With PBE0@PBE, we obtain for Mg2STe (P3m1) (+1% biaxial strain in the (11-20) plane) a calculated band gap of 2.92 eV.

With GGA-PBEsol, we obtain for monoclinic ordered PtIrSi$_{0.5}$Ge$_{1.5}$ (#6) a density of states within about 0.2 eV of the Fermi level of 0.152 states/eV per atom.

Calculations on Heusler Ni$_{2}$MnSi with r²SCAN yield a bulk modulus of 193 GPa.

Calculations on tetragonal K2 Mo1 O6 Zr1 (#123) with GGA-PBEsol yield a volume of 13.2 Å³/atom.

Calculations on rhombohedral ordered Na$_{0.5}$Li$_{0.5}$Cl$_{0.5}$Br$_{0.5}$ (#160) with GGA-PBE yield a bulk modulus of 25 GPa.

With GGA-PBE, we obtain for wurtzite AlAs (#186) (-3% biaxial strain in the (10-10) plane) an energy relative to the unstrained cell of 19.30 meV/atom and a mean in-plane stress, positive in tension of -4.465 GPa.

With r²SCAN, we obtain for monoclinic C4 Ta2 Ti1 V1 (#12) (remark: doubtful: it includes the strain energy of another functional's geometry) an energy of formation of -0.77 eV/atom.

Calculations on cubic Au2 Ni1 Sn1 (#225) with rSCAN yield a calculated band gap of 0.00 eV.

With r²SCAN, we obtain for monoclinic ordered Hf$_{0.5}$Zr$_{0.5}$O$_{2}$ (#7) (+1% biaxial strain in the (010) plane, other dimensions held) a lowest optical phonon at the zone centre (negative if imaginary) of 107.8 cm⁻¹, a mean electronic relative permittivity of 4.683 and a long-wavelength refractive index (mean over directions) of 2.164.

With LDA, we obtain for orthorhombic H1 S2 Sc1 (#36) a mean electron mass of 0.65 m_e.

Calculations on orthorhombic Li1 O2 Sb1 (#51) with HSE06@PBE yield a calculated smallest direct gap of 3.150 eV.

Calculations on NaCl-type CdSe with PET-OMat-S (machine-learned potential) yield a volume of 23.7 Å³/atom. Experimentally, CdSe (P63mc) has a volume of 28.05 Å³/atom (diffraction).

Calculations on CdZnTe2 (P3m1) (+1.5% biaxial strain in the (0001) plane) with LDA yield a calculated smallest direct gap of 0.745 eV.

Calculations on rock-salt ScN (Fm-3m) (-2.25% biaxial strain in the (001) plane) with GGA-PBE yield a volume of 11.1 Å³/atom. When unstrained ScN (Fm-3m) is measured, the volume is 10.94 Å³/atom (diffraction).

With SCAN, we obtain for hexagonal K1 O2 Sm1 (#194) a net moment of 1.24 μB/atom.

Calculations on hexagonal Nb1 Ni1 S4 (#187) with PBE+D3(BJ) yield a density of states within about 0.2 eV of the Fermi level of 0.539 states/eV per atom.